[GLLB-SC] rock-salt aluminum nitride, -1% biaxial strain in the (111) plane: computed bandgap = 7.92 eV [experiment: unstrained AlN (wurtzite, P63mc): band gap 6.2 eV (300 K, direct)]
[r2SCAN] CoSn₂ (cobalt distannide) (space group I4/mcm), -3% uniaxial strain along [110]: computed bandgap = 0.00 eV
[HSE06] B2 ScRu (space group Pm-3m): computed bandgap = 0.00 eV
[GW (G₀W₀@HSE06)] CsNbS₂ (cesium niobium sulfide) (space group P6̄m2): computed bandgap = 0.68 eV
[r2SCAN+D3(BJ)] ZrTiS6 (space group Pm): computed bandgap = 0.87 eV
[r2SCAN] KIrS2 (space group P63/mmc): computed bandgap = 1.43 eV
[HSE06] Ge₂Si (space group I4/mcm): computed bandgap = 0.00 eV
[LDA+U] CuGa2AsSeS (space group C2221): computed bandgap = 0.36 eV
[HSE06] Ca₂FeCo₃Si₂P₂ (space group C2), +2.4% biaxial strain in the (001) plane: computed bandgap = 0.00 eV
[PBEsol+D3(BJ)] KNa₂Sb (potassium sodium antimonide) (space group Fm3̄m): computed bandgap = 1.11 eV [experiment: band gap 1.0 eV (cubic, p-type photocathode)]
[LDA] Ag-Au compound Ag₂Au (space group I4/mmm), on the lattice of Pd2Au: computed bandgap = 0.00 eV
[HSE06] NbNS (space group P2₁/c): computed bandgap = 0.00 eV
[PBEsol] Cu₂NiSiS₃Te (space group Cm): computed bandgap = 0.00 eV
[HSE06] Mn-Co-Pt-Ni compound MnCoPtNi (space group Pmmm), +0.75% biaxial strain in the (001) plane: computed bandgap = 0.00 eV
[HSE06] Sr₂AlBiO₆ (strontium aluminum bismuth oxide) (space group I4/m): computed bandgap = 2.40 eV
[HSE06] Ca-Mg-Pd compound Ca₂Mg₃Pd₂ (space group C2/m): computed bandgap = 0.00 eV
[r2SCAN+D3(BJ)] NaAgAl2S4 (space group I-4): computed bandgap = 2.97 eV
[r2SCAN+rVV10] MoGaOBr₄ (space group C2), on the lattice of MoGaOCl4: computed bandgap = 0.19 eV
[HSE06] RbSnH (rubidium tin hydride) (space group Ama2), on the lattice of KSnH: computed bandgap = 1.06 eV
[BEEF-vdW] BaSrCa₃Te₅ (barium strontium calcium telluride) (space group Cm): computed bandgap = 1.76 eV
[HSE12] rocksaline MgMoN₂: computed bandgap = 1.42 eV
[PBEsol] CdHfO₃ (cadmium hafnate) (space group R3̄): computed bandgap = 2.95 eV
[SCAN+rVV10] Sr₂PtAuN (strontium platinum gold nitride) (space group P4/mmm): computed bandgap = 0.00 eV
[HSE06] Ga2PAs (space group P3m1), +1% biaxial strain in the (0001) plane: computed bandgap = 1.53 eV [experiment: unstrained Ga2PAs (alloy, F-43m): band gap 2.0 eV (300 K)]